Si (space group Ia-3) (+2.4% uniaxial strain along [111]) was studied in HSEsol, where its computed band gap equals 0.00 eV. In experiments on unstrained Si (Ia-3), the band gap is 0.03 eV (far-infrared transmission).

Pb2SeTe (space group Pmmn) was studied in SCAN, where its computed band gap equals 0.28 eV. When PbSe0.5Te0.5 (alloy, Fm-3m) is measured, the band gap is 0.3 eV (300 K, optical gap).